Computed values

| Compound | Space group | System | Functional | Remark | Result | expt. |
|---|---|---|---|---|---|---|
| ordered HgS<sub>0.25</sub>Se<sub>0.75</sub> | P3m1 | - | PET-MAD-S 1.6 (machine-learned potential) | - | E<sub>form</sub> -0.24 eV/atom | - |
| α-GaN | - | -1.5% (11-20) biaxial strain | GFN1-xTB (tight binding) | - | frequency of the lowest Γ-point optical mode (negative values denote imaginary frequencies) 95.32 cm⁻¹ | - |
| Cu<sub>3</sub>Ni<sub>3</sub>Sb<sub>2</sub> | Pmm2 | - | PBEsol | - | DOS near E<sub>F</sub> (about ±0.2 eV) 0.523 states/eV per atom | - |
| SnHfSrBaO<sub>6</sub> | Pmmm | +0.8% uniaxial deformation along [010] | PBE | - | m<sub>e</sub>* 0.34 m0 | - |
| 2H-WSe<sub>2</sub> | - | - | r2SCAN | doubtful: it includes the strain energy of another functional's geometry | E<sub>form</sub> -0.62 eV/atom | formation enthalpy = -185.3 kJ/mol, or -0.6402 eV/atom (298 K) |
| Sb<sub>2</sub>Te<sub>3</sub> | Pnma | - | PBE+D3(BJ) | - | cell volume per atom 31.7 Å³ per atom | Sb2Te3 (R-3m): volume = 31.97 Å³/atom (302 K, diffraction) |
| anti-NiAs-type NbN | - | -0.5% (0001) biaxial strain | PET-OMat-S (machine-learned potential) | - | strain energy 1.140 meV per atom; mean in-plane stress σ<sub>∥</sub> (positive = tensile) -3.369 GPa | - |
| ordered Hf<sub>0.75</sub>Zr<sub>0.25</sub>Se<sub>2</sub> | - | atomically thin sheet, ε<sub>biax</sub> = +1.5% in plane | PBE | - | ionization potential (IP) 5.72 eV | - |